First-principles data

With DFT (r2SCAN), we obtain for Hg$_2$SnGeP$_4$ (space group I-4, #82) a bulk modulus of 70 GPa.
Calculations on BaAl$_2$ZrO$_6$ (space group P4/mmm, #123) with DSH yield a computed band gap of 3.74 eV.
With TASK, we obtain for Rb2MgZnF6 (space group Fm-3m) a mean electron mass of 0.62 electron masses.
Calculations on RbLiAg2Se2 (space group C2/m) with DFT (r2SCAN) yield a hole mass (harmonic mean over directions) of 0.680 m_e.
Calculations on Fe$_3$Co$_2$Al$_3$ (space group R3m, #160) (P = 6 GPa) with MACE-MPA-0 (machine-learned potential) yield a volume of 11.4 Å³ per atom.
With rev-vdW-DF2, we obtain for NbSeS (space group Pm, #6) an energy of formation of -1.04 eV per atom.
With GAM, we obtain for Ti2BiSb3 (space group Fmm2) an energy of formation of -0.17 eV per atom.
With r²SCAN+rVV10, we obtain for Sn$_2$Sc$_2$Te$_5$ (space group P-3m1, #164) a computed band gap of 0.19 eV.
With DFT-PBEsol, we obtain for LaY2Co4Pb2 (space group C2/m) (remark: doubtful: the average over energy may be far from the value at the Fermi level itself, and can even change the other way) a density of states within about 0.2 eV of the Fermi level of 0.925 states/eV per atom.
As measured, NaS (R-3m) has a volume of 26.23 Å³/atom (diffraction). With DFT (r2SCAN), we obtain for NaS (space group Cmce, #64) (remark: doubtful: it relaxed to a cell whose proportions differ from the given one's by over 8%) a volume of 22.2 Å³ per atom.
With DFT-PBEsol, we obtain for Ru6Cu2IrCo6 (space group Cm) (remark: not the ground state; doubtful: two programs disagree under PBEsol) a net moment of 0.44 μB per atom.
With DFT (r2SCAN), we obtain for WCu$_5$ (space group Amm2, #38) (-1.5% biaxial strain parallel to (100)) a density of states within about 0.2 eV of the Fermi level of 0.507 states/eV per atom, an energy relative to the unstrained cell of 6.974 meV/atom and a mean in-plane stress, positive in tension of -5.723 GPa.
With HSE06+D3(BJ), we obtain for C$_{14}$H$_8$S$_6$ (space group P2$_1$/c, #14) (P = 3 GPa) (remark: doubtful: the cell isn't fully relaxed) a computed band gap of 1.42 eV.
Calculations on PdAuAg$_2$ (space group P-3m1, #164) with HSE12s yield a density of states within about 0.2 eV of the Fermi level of 0.209 states/eV per atom and a mean Fermi velocity of 11.36 10⁵ m/s.
With EAM (force field), we obtain for TiMo (space group Fd-3m) a shear modulus (Hill average) of 71.44 GPa, a Young's modulus (Hill average) of 186.2 GPa, an elastic constant C11 of 222.0 GPa, an elastic constant C12 of 125.9 GPa, an elastic constant C44 of 93.18 GPa and a Poisson's ratio (Hill average) of 0.303.
With r²SCAN+D3(BJ), we obtain for ε-InSe (space group P-6m2, #187) a volume of 29.6 Å³ per atom.
Calculations on Ag$_2$HgSiSe$_3$Te (space group Cm, #8) (+1.5% biaxial strain parallel to (010)) with hybrid DFT (HSE06) yield a volume of 27.8 Å³ per atom.
Experiment gives SiO2 (amorphous) an electron mass of 0.5 m_e (film, tunnelling effective mass, thermally grown thin oxide, Fowler-Nordheim tunnelling). Calculations on high quartz (SiO$_2$) (uniaxial [0001] strain of -1.6%) with DFT (r2SCAN) yield a mean electron mass of 0.53 electron masses.
With hybrid DFT (HSE06), we obtain for IrPtNi$_2$Al$_4$ (space group R-3m, #166) an energy of formation of -0.92 eV per atom.
Calculations on TiCuAgF$_8$ (space group P3m1, #156) with DFT-PBEsol yield a density of states within about 0.4 eV of the Fermi level of 0.559 states/eV per atom, a spin polarisation near the Fermi level of -30.03 % and a largest spin moment on one atom of 0.388 μB.
With DFT-PBEsol, we obtain for In2Ga2ZnCuO8 (space group Pm) (+2% uniaxial strain along [010]) a density of states within about 0.4 eV of the Fermi level of 0.154 states/eV per atom, a spin polarisation near the Fermi level of -81.44 %, a largest spin moment on one atom of 0.609 μB, an energy relative to the unstrained cell of 1.262 meV/atom and a uniaxial stress, positive in tension of 2.013 GPa.
With hybrid DFT (HSE06), we obtain for Co$_4$Ga$_3$Sn (space group R-3m, #166) (remark: doubtful) a volume of 12.8 Å³ per atom.
With PET-OMat-S (machine-learned potential), we obtain for CdSrPBr (space group R3m, #160) a volume of 31.1 Å³ per atom.
Calculations on Ba2Mg4CoPt (space group Amm2) (Amm2 order with 67% unlike pairs) with DFT-PBEsol yield a density of states within about 0.4 eV of the Fermi level of 0.784 states/eV per atom, a spin polarisation near the Fermi level of -11.53 % and a largest spin moment on one atom of 0.302 μB.
Calculations on CoPt$_2$Cu (space group P4/mmm, #123) with DFT-PBEsol (remark: doubtful) yield a magnetocrystalline anisotropy (positive for an easy axis) of 0.062 meV/atom and a magnetocrystalline anisotropy per volume (positive for an easy axis) of 0.753 MJ/m³.
Calculations on Ca$_4$N$_2$HCl (space group R-3m, #166) with PET-OMAD-S (machine-learned potential) yield a bulk modulus of 59 GPa.
With SevenNet-l3i5 (machine-learned potential), we obtain for Mn$_5$FeCo$_4$ (space group P4/mmm, #123) a lowest optical phonon at the zone centre (negative if imaginary) of 95.61 cm⁻¹.
With hybrid DFT (HSE06), we obtain for BaPd2P2 (space group C2/m) (at 3 GPa) (remark: doubtful) a density of states within about 0.2 eV of the Fermi level of 0.324 states/eV per atom.
With Stillinger-Weber (force field), we obtain for Cd$_3$Zn$_5$S$_6$Te$_2$ (space group P3m1, #156) (-1.6% biaxial strain parallel to (0001)) an energy relative to the unstrained cell of 7.181 meV/atom and a mean in-plane stress, positive in tension of -3.107 GPa.
With hybrid DFT (HSE06), we obtain for TaCrIr$_6$ (space group P4/mmm, #123) a volume of 14.2 Å³ per atom.
Experimentally, unstrained MoO3 (Pnma) has a refractive index of 2.3. Calculations on ε-MoO$_3$ (-1% biaxial strain parallel to (001)) with M06 yield an onset of strong absorption (10 per μm) of 5.107 eV, a reflectance at 589 nm of 15.49 %, a refractive index at 589 nm of 2.298, an extinction coefficient at 589 nm of 0.000, a refractive index at 193 nm of 3.123 and an extinction coefficient at 193 nm of 1.345.
Calculations on Al$_2$Ni (space group I4/mcm, #140) with SevenNet-0 (machine-learned potential) yield an energy of formation of -0.52 eV per atom.